{"compound": "InAuAs2", "space_group": "P2/m", "method": "hybrid DFT (HSE06)", "formation energy [eV per atom]": -0.05}
{"compound": "Rb2Na4Ag2SO3", "space_group": "No. 6", "method": "r2SCAN+D3(BJ)", "remark": "doubtful: it includes the strain energy of another functional's geometry", "energy of mixing from RbNa2AgO2 and RbNa2AgS2 in the Pnnm structure [meV/atom]": 19.43}
{"compound": "SnMo3S5Te3", "space_group": "No. 156", "method": "HSE06+D3(BJ)", "lowest optical phonon at the zone centre (negative if imaginary) [cm⁻¹]": 21.76}
{"compound": "CsTlIn2Cl4", "space_group": "No. 10", "method": "DFT (PBEsol)", "remark": "doubtful", "electron effective mass [electron masses]": 0.42}
{"compound": "Mg2CdI6", "space_group": "No. 12", "method": "HSE06+D3", "calculated band gap [eV]": 3.47}
{"compound": "Rb2ZnSnTe4", "space_group": "No. 121", "method": "DFT (PBEsol)", "elastic Debye temperature [K]": 141.4}
{"compound": "Sc3Ir2Ag", "space_group": "No. 65", "method": "DFT (PBEsol)", "remark": "without LO-TO splitting", "highest zone-center phonon [cm⁻¹]": 265}
{"compound": "Hf2TiSiC4", "space_group": "No. 156", "method": "DFT (PBEsol)", "volume [Å³ per atom]": 13.7}
{"compound": "HfNbSnC", "space_group": "No. 164", "method": "DFT (r2SCAN)", "phonon-limited resistivity at 300 K [μΩ cm]": 19.9}
{"compound": "SrAgP", "space_group": "No. 187", "system": "lattice fixed to that of SrPdP", "method": "LDA+SOC", "density of states within about 0.2 eV of the Fermi level [states/eV per atom]": 0.345, "mean Fermi velocity [10⁵ m/s]": 4.093}
{"compound": "TiMoAl", "space_group": "No. 194", "method": "DFT (LDA)", "volume [Å³ per atom]": 14.9}
{"compound": "Pb3Ge5", "space_group": "No. 25", "system": "lattice fixed to that of Sn3Ge5", "method": "DFT (r2SCAN)", "density of states within about 0.2 eV of the Fermi level [states/eV per atom]": 0.128}
{"compound": "TaNbC", "space_group": "No. 69", "method": "hybrid DFT (HSE06)", "bulk modulus [GPa]": 283}
{"compound": "Pd2HgCu3", "space_group": "No. 123", "method": "r2SCAN+SOC", "calculated band gap [eV]": 0.00}
{"compound": "HfTiSe2Te2", "space_group": "No. 164", "system": "uniaxial strain ∥ [11-20]: +1.5%", "method": "optB88-vdW", "volume [Å³ per atom]": 27.0}
{"compound": "GaAl4As5", "space_group": "No. 119", "method": "PET-OMAD-S+D3(BJ) (machine-learned potential)", "shear modulus (Hill average) [GPa]": 36.72, "Young's modulus (Hill average) [GPa]": 94.08, "Poisson's ratio (Hill average)": 0.281, "Vickers hardness (empirical estimate) [GPa]": 5.544, "longitudinal speed of sound in a polycrystal [km/s]": 5.404, "transverse speed of sound in a polycrystal [km/s]": 2.982}
{"compound": "Ba2TiSnSe6", "space_group": "No. 225", "method": "v2-sregTM", "remark": "doubtful", "density of states within about 0.2 eV of the Fermi level [states/eV per atom]": 0.361}
{"compound": "RbO2Cl", "space_group": "No. 63", "system": "-0.5% (001) biaxial strain", "method": "DFT (PBEsol)", "remark": "without LO-TO splitting", "highest zone-center phonon [cm⁻¹]": 822}
{"compound": "Cs2Sn2Br4ClI", "space_group": "Amm2", "method": "DFT (PBEsol)", "volume [Å³ per atom]": 38.2}
{"compound": "LaSn2", "space_group": "No. 141", "method": "hybrid DFT (HSE06)", "remark": "doubtful: the cell is unstable against strain in DFT", "bulk modulus [GPa]": 55}
{"compound": "Hf2Sn2Te3S5", "space_group": "No. 1", "method": "HSE12s", "remark": "doubtful: it includes the strain energy of another functional's geometry", "energy of mixing from HfSnS4 and HfSnTe4 in the C2/m structure [meV/atom]": 7.706}
{"compound": "In2ZrF6", "space_group": "No. 164", "system": "(0001) plane strained biaxially by -3.6%, remaining dimensions unchanged", "method": "rVV10", "energy relative to the unstrained cell [meV/atom]": 9.744, "mean in-plane stress, positive in tension [GPa]": -2.801}
{"compound": "MgCdTe2", "space_group": "No. 160", "system": "uniaxial strain ∥ [0001]: -2%", "method": "WC", "calculated smallest direct gap [eV]": 1.168}
{"compound": "Al5PAs3Sb", "space_group": "No. 44", "method": "DFT (r2SCAN)", "lowest optical phonon at the zone centre (negative if imaginary) [cm⁻¹]": 65.34, "mean lattice thermal conductivity at 300 K [W/(m K)]": 38.70, "mean lattice thermal conductivity at 300 K with a single isotope of each element [W/(m K)]": 39.10}
{"compound": "In2Ga2NSb3", "space_group": "No. 156", "method": "hybrid DFT (HSE06)", "formation energy [eV per atom]": 0.09}
{"compound": "Zn5S3SeTe", "space_group": "No. 44", "method": "PET-OMAD-S (machine-learned potential)", "shear modulus (Hill average) [GPa]": 29.91, "Young's modulus (Hill average) [GPa]": 77.99, "Poisson's ratio (Hill average)": 0.304, "longitudinal speed of sound in a polycrystal [km/s]": 4.667, "transverse speed of sound in a polycrystal [km/s]": 2.477, "elastic Debye temperature [K]": 296.6}
{"compound": "BiSbGeO5", "space_group": "No. 8", "system": "uniaxial strain ∥ [001]: +2.4%", "method": "BEEF-vdW", "energy relative to the unstrained cell [meV/atom]": 2.066, "uniaxial stress, positive in tension [GPa]": 2.063}
{"compound": "Mg2SnO4", "space_group": "No. 12", "method": "r2SCAN+D3(BJ)", "static dielectric constant": 7.8, "expt.": "Mg2SnO4 (alloy, Fd-3m): static permittivity 7.6 (microwave cavity)"}
{"compound": "AlB2-type HfB2", "space_group": "P6/mmm", "method": "PET-MAD-S 1.6 (machine-learned potential)", "volume [Å³ per atom]": 9.8, "expt.": "volume 9.90 Å³/atom (diffraction)"}
{"compound": "BiNbO4", "space_group": "I41/a", "method": "mBEEF", "hole mass (harmonic mean over directions) [m_e]": 1.270}
{"compound": "Mg2CuInS4", "space_group": "I-42m", "method": "DFT (PBEsol)", "lowest optical phonon at the zone centre (negative if imaginary) [cm⁻¹]": 80.54}
{"compound": "MgAlB4", "space_group": "No. 191", "system": "superlattice period 2 + 2", "method": "HISS", "density of states within about 0.4 eV of the Fermi level [states/eV per atom]": 0.091}